Computed values

crystal  symmetry  case  functional  remark  result  experimental value
SnPbGe₃Si₃  Pm  biaxial ε∥ = -0.8%, (001) plane  r2SCAN  -  softest optical mode frequency at q = 0 (negative if unstable) 41.44 cm^-1  -
HgBeC₄N₄S₄  I-4  -  vdW-DF3-opt1  -  calculated minimum direct band gap 2.667 eV  -
Si₃CSn₂  Imm2  biaxial ε∥ = -1.5%, (100) plane  HSE06  -  density of states within about 0.2 eV of the Fermi energy 0.047 states/eV per atom; E(ε) − E(0) 5.998 meV atom⁻¹; mean biaxial stress (tension positive) -3.210 GPa  -
ordered In₀.₂₅Ga₀.₇₅N  P-4m2  [100] axis strained uniaxially by +1.5%  r2SCAN  -  V/N 12 A^3/atom  -
Mg₃InGe₈  R-3m  -  vdW-DF2  -  V/N 25 A^3/atom  -
GaAl₃P₃Sb  Amm2  -  r2SCAN  -  formation energy -0.5 eV/atom  -
SrZnO₂  P4/mmm  -  HSE12s  doubtful  calculated minimum direct band gap 1.724 eV  SrZnO2 (Pnma): band gap 3.95 eV (nanostructure, optical absorption edge)
Mg₄Sb₂O  I4/mmm  -  PBEsol  -  G_Hill 32.62 GPa; VRH Young's modulus 84.15 GPa; elastic stiffness c11 116.0 GPa; elastic stiffness c12 27.99 GPa; elastic stiffness c13 49.46 GPa  -
CsNa₂BN₂  I4/mmm  -  PBEsol  -  V/N 16 A^3/atom  -
Ag2Ni3As  R-3m  -  SCAN  doubtful: it includes the strain energy of another functional's geometry  formation energy 0.0 eV/atom  -
FeNi₂Te₄  C2/m  -  PBEsol  -  density of states within about 0.2 eV of the Fermi energy 0.815 states/eV per atom  -
Ba₂Ag₂SeTeF₂  P4mm  -  PET-MAD-S 1.6+D3(BJ) (machine-learned potential)  -  formation energy -2.3 eV/atom  -